DFT (r2SCAN) gives Pt₅B₂ (space group C2/c, No. 15) a mean atomic volume of 13.4 Å³/atom. DFT (r2SCAN) gives Cs₃Ca₂Cl₇ (space group I4/mmm, No. 139) a mean atomic volume of 34.0 Å³/atom. As measured, K2AgAs (C2221) has a volume of 29.86 Å³/atom (diffraction). hybrid DFT (HSE06) predicts that K₂AgAs (space group Cmcm, No. 63) has a mean atomic volume of 30.5 Å³/atom. DFT (r2SCAN) gives K2GeOS2 (space group P21/c) a mean atomic volume of 24.8 Å³/atom.